DFT results

Within DFT (PBEsol), ScPb2NbO6 in Amm2 is found to have a volume of 14 Å³ per atom.

Li4OI2 in I4/mmm was studied in HSE06@PBE, where its calculated smallest direct gap equals 5.942 eV.

Sn2GeSi3N8 in Pm was studied in DFT (PBE), where its volume equals 13 Å³ per atom.

Within PET-OMAD-S (machine-learned potential), rock-salt AgCl in Fm-3m is found to have a volume of 20 Å³ per atom. Measurements on AgCl (Fm-3m) find a volume of 21.33 Å³/atom (diffraction).

Within DFT (PBE), ZnIn2 (101) in I4/mcm (4.3 Å film) is found to have a work function of 4.0 eV.

A Sn-on-Si substitution (Sn_{Si}) (next to 4 Pt, 3 Ti and 2 Zr) in ordered Zr0.5Ti0.5PtSi in Pmn2_1 (1 in 8) was studied in DFT (PBEsol), where its substitution energy equals 1.8 eV.

Within DFT-LDA, a Pb-on-In substitution (Pb_{In}) in ordered In0.5Ga0.5S0.5Se0.5 in R3m (1 in 7) (remark: doubtful) is found to have a net spin moment of the cell of 0.467 μB and a largest spin moment on one atom of 0.136 μB.

Within revPBE, a neutral P monovacancy (V_{P}) in ordered AlAs0.5P0.5 in P-4m2 (32-atom cell, from the pure elements) (remark: doubtful: it includes the strain energy of another functional's geometry) is found to have a formation energy of 4.2 eV.

A B-on-P substitution (B_{P}) (next to 2 Mo and 4 Ta) in TaWMo2P4 in Pmm2 (25% B) was studied in DFT (PBEsol), where its density of states within about 0.4 eV of the Fermi level equals 0.398 states/eV per atom.

W substituting for Mo (site 1 of 4) in Mo4S5Se3 in P3m1 (1 in 12) was studied in DFT-LDA, where its calculated widest gap near the Fermi level equals 0.429 eV and its calculated gap between filled and empty levels equals 0.429 eV.

A N-on-O substitution (N_{O}) in α-quartz SiO2 in P3_221 (1 in 18) was studied in HSE06@PBE, where its calculated widest gap near the Fermi level equals 3.757 eV, its calculated gap between filled and empty levels equals 2.889 eV, its net spin moment of the cell equals 1 μB and its largest spin moment on one atom equals 0.284 μB. In the lab, undoped SiO2 (quartz, P3121) shows a band gap of 9.0 eV (approximate).

Within r2SCAN meta-GGA, a F-on-O substitution (F_{O}) (next to 2 Zr) in ordered BaHf0.5Zr0.5O3 in P4/mmm (1 in 18) (remark: doubtful) is found to have a net spin moment of the cell of 0.222 μB and a largest spin moment on one atom of 0.045 μB.

Within DFT-LDA, a sheet of ZnCl2 in R-3m (2 layers) is found to have an electron affinity of 3.9 eV.

1T-PtSe2 in P-3m1 was studied in GFN1-xTB (tight binding), where its density of states within about 0.4 eV of the Fermi level equals 0.327 states/eV per atom.

Within GFN1-xTB (tight binding), Ga2AlP3 in Cc is found to have a volume of 22 Å³ per atom.

Hf3Sb in P6_3/mmc was studied in DFT-LDA, where its density of states within about 0.4 eV of the Fermi level equals 0.999 states/eV per atom.

Within HSEsol, ordered ZnGeAs1.5P0.5 in C2 (remark: doubtful: it includes the strain energy of another functional's geometry) is found to have an energy of mixing from ZnGeP2 and ZnGeAs2 in the I-42d structure of 2.808 meV/atom.

VOCl in Pmmn was studied in RPBE, where its density of states within about 0.2 eV of the Fermi level equals 0.768 states/eV per atom, its spin polarisation near the Fermi level equals 100 % and its largest spin moment on one atom equals 1.510 μB. Measurements on it find an ordered moment of 1.48 μB (orthorhombic, for V, 4 K).

ordered Cd0.4Zn0.6S0.8Se0.2 in R3m was studied in DFT (PBE), where its formation energy equals -0.7 eV per atom.

Within DFT (PBE), LaTiSi2 in Pmc2_1 is found to have a lattice constant a of 3.731 Å, a lattice constant b of 6.303 Å, a lattice constant c of 7.230 Å, a density of 4.745 g/cm³, a mean distance to the nearest neighbour of 2.617 Å and a shortest distance between two atoms of 2.403 Å.

Within r2SCAN meta-GGA, AuCuSb in Pmm2 is found to have a density of states within about 0.2 eV of the Fermi level of 0.340 states/eV per atom.

Sn3GeS6Se2 in P1 was studied in r2SCAN+D3(BJ), where its volume equals 27 Å³ per atom.

Na4ZrCO6 (100) in C2 (14.0 Å film) was studied in HSE06@PBE, where its calculated smallest direct gap equals 4.596 eV.

BiMnO3 in R3c was studied in r2SCAN meta-GGA (remark: doubtful: it includes the strain energy of another functional's geometry), where its formation energy equals -1.7 eV per atom.

Within MACE-MPA-0 (machine-learned potential), RuIr3O8 in C2/m is found to have a bulk modulus of 255 GPa.

Within DFT (PBEsol), a Cu-on-Fe substitution (Cu_{Fe}) in MgCu2-type ZrFe2 (1 in 16) is found to have a lattice constant a of 6.925 Å, a mean distance from the doped site to its 6 nearest neighbours of 2.487 Å and a change in volume per atom of -0.202 %.

thortveitite (Sc2Si2O7) in C2/m was studied in DFT (PBEsol), where its lattice constant a equals 6.487 Å, its lattice constant b equals 8.505 Å, its lattice constant c equals 4.713 Å, its density equals 3.378 g/cm³, its mean distance to the nearest neighbour equals 1.721 Å and its β of the conventional cell equals 102.6 °. When it is measured, a = 6.503, b = 8.498, c = 4.682 Å (structure refinement, on the paper's own axes) and the density is 3.3 g/cm³ (thortveitite).

An In-on-W substitution (In_{W}) in NbWSe2Te2 in P3m1 (1 in 4) was studied in rev-vdW-DF2, where its substitution energy equals 2.6 eV.

Fe2CoPt2Ni3 in C2/m was studied in r2SCAN+rVV10, where its density of states within about 0.4 eV of the Fermi level equals 0.542 states/eV per atom, its spin polarisation near the Fermi level equals -49.64 % and its largest spin moment on one atom equals 3.304 μB.

A sheet of ZrMo2S6 in Cm (1 layer) was studied in PBE+D3(BJ), where its work function equals 5.9 eV.

Within DFT (PBE), cubic perovskite KMnF3 (remark: not the ground state) is found to have a largest spin moment on one atom of 4.477 μB. Experiment gives KMnF3 (Pm-3m) an ordered moment of 5 μB (perovskite, for Mn).

FeSe in P4/nmm was studied in DFT-LDA (remark: doubtful: it includes the strain energy of another functional's geometry), where its formation energy equals -0.3 eV per atom. As measured, FeSe (P4/nmm) has a formation enthalpy of -75.3 kJ/mol (298 K).